monoclinic WMo (space group P21/m); PET-OMAD-S (machine-learned potential); energy relative to the Cmmm phase: -0.53 meV per atom
trigonal B2NP (space group P3m1), +2% isotropic strain within the (10-10) plane; HSEsol; cell volume per atom: 9 Å3/atom
orthorhombic Co2Al2PbSi (space group Imma), lattice fixed to that of Co2Al2SiGe; PBEsol; lowest Γ-point phonon frequency excluding acoustic modes (imaginary reported as negative): 78.99 1/cm
orthorhombic Ta2CSi (space group Pmn21); PBEsol; DOS within ~0.2 eV of EF: 0.320 states/eV per atom; G_VRH: 104.8 GPa; E_VRH: 268.4 GPa; Poisson's ratio (Hill): 0.281; polycrystalline longitudinal sound velocity: 5.341 km/s; transverse sound velocity vt of the polycrystalline aggregate: 2.949 km/s
tetragonal Rb2AuH5 (space group I4mm), lattice fixed to that of Cs2AuH5; PBEsol; lowest Γ-point phonon frequency excluding acoustic modes (imaginary reported as negative): 47.40 1/cm; mean high-frequency relative permittivity: 3.036; mean long-wavelength refractive index: 1.742; double refraction (ne − no): 0.202
monoclinic Na2LaScSeS3 (space group Pm); r2SCAN; mean La-site bond distance (CN = 6): 2.875 Å
orthorhombic CrRh2 (space group Cmcm); SevenNet-0 (machine-learned potential) (remark: doubtful: it relaxed to a cell whose proportions differ from the given one's by over 8%); bulk elastic modulus: 234 GPa
rhombohedral LuSc3GaN5 (space group R3m); PBEsol; G_VRH: 124.0 GPa; E_VRH: 310.2 GPa; elastic stiffness c11: 402.8 GPa; elastic stiffness c12: 125.1 GPa; elastic stiffness c13: 99.19 GPa
YInF6 (space group Fm-3m); r2SCAN (remark: doubtful); hole effective mass (harmonic mean over directions): 3.970 m_0
orthorhombic Ta2FeCoPt4 (space group Cmmm); vdW-DF-cx; DOS within ~0.2 eV of EF: 0.725 states/eV per atom; DOS spin polarization near EF: -53.45 %; maximum local spin moment: 2.274 μ_B
monoclinic PtCu2Al (space group P2/m); rev-vdW-DF2; DOS within ~0.2 eV of EF: 0.336 states/eV per atom; mean Fermi velocity ⟨vF⟩: 6.545 10⁵ m/s
orthorhombic Ca2Y2AgAuTe6 (space group Amm2); HSE06 (remark: doubtful: it includes the strain energy of another functional's geometry); formation energy referenced to the Cmcm phases of CaYAgTe3 and CaYAuTe3: -0.440 meV per atom
hexagonal KInO2 (space group P63/mmc); optPBE-vdW; electron effective mass: 0.31 m_0
tetragonal CsAcF4 (space group P4/mmm), uniaxial [001] strain of +2%; rSCAN; energy relative to the unstrained structure: 1.370 meV per atom; uniaxial normal stress (compression negative): 1.327 GPa
CuGa3As2Se2 (space group P-4m2), at 4.5 GPa; PBEsol; cell volume per atom: 21 Å3/atom
2H-BaNiO3 (space group P63/mmc); LAK (remark: doubtful: it includes the strain energy of another functional's geometry); formation energy per atom: -2.1 eV/atom
B3Al3P2Sb4 (space group P3m1); HSE06; formation energy per atom: 0.2 eV/atom
AgAlS2 (space group R-3m), +2% biaxial strain in the (0001) plane; rev-vdW-DF2; cell volume per atom: 20 Å3/atom [experiment: unstrained AgAlS2 (P3m1): volume 18.14 Å³/atom (diffraction)]
Nb5Au (space group P4/mmm); HSE06; calculated band-gap energy: 0.0 eV
monoclinic LuBrI2 (space group P21/m), under biaxial strain of +1.5% in the (010) plane, other dimensions fixed; mTASK; calculated smallest valence-to-conduction band gap at the same k-point: 4.171 eV
hexagonal MgRh6Si4 (space group P-6m2); HSE06; cell volume per atom: 14 Å3/atom
trigonal RbCu3OSe (space group P3m1); HSE06; formation energy per atom: -0.6 eV/atom
Mg2Cu3As (space group R-3m); vdW-DF-cx; formation energy per atom: -0.2 eV/atom
monoclinic ZrSnO4 (space group Pc); optB88-vdW+U; calculated band-gap energy: 3.1 eV
monoclinic BaNaAuF6 (space group C2); HSE03 (remark: without LO-TO splitting); ω_max(Γ): 641 1/cm
tetragonal V3Ni2 (space group I4/mmm), uniaxial [001] strain of -1%; r2SCAN; cell volume per atom: 12 Å3/atom
ScWB2 (space group Amm2); r2SCAN; DOS within ~0.2 eV of EF: 0.320 states/eV per atom; mean Fermi velocity ⟨vF⟩: 5.075 10⁵ m/s; direction-averaged Drude plasma frequency: 4.695 eV; direction-averaged ρλ: 12.91 10⁻¹⁶ Ω m²
monoclinic Zr2TaNbO8F2 (space group P2), under biaxial strain of +2.25% in the (001) plane, other dimensions fixed; HSE06; lowest Γ-point phonon frequency excluding acoustic modes (imaginary reported as negative): 97.71 1/cm
Ti2SnN (space group R-3m), on the lattice of Ti2GeN; HSE06; lowest Γ-point phonon frequency excluding acoustic modes (imaginary reported as negative): 133.9 1/cm
KNbO3 (space group Amm2), +1.6% biaxial strain in the (010) plane; HSE06; calculated smallest valence-to-conduction band gap at the same k-point: 4.308 eV
SrPtSb-type BaPtAs; PET-OMat-S (machine-learned potential) (remark: without LO-TO splitting); ω_max(Γ): 178 1/cm
monoclinic K2SrPb2Se4 (space group C2/m); PBEsol; θD from the mean sound velocity: 134.8 K